DFT results

Crystal	Space group	measured	Functional	Bulk elastic modulus [GPa]
tetragonal Ta	P4_2/mnm	Ta (Im-3m): bulk modulus = 200 GPa	DFT (PBEsol)	207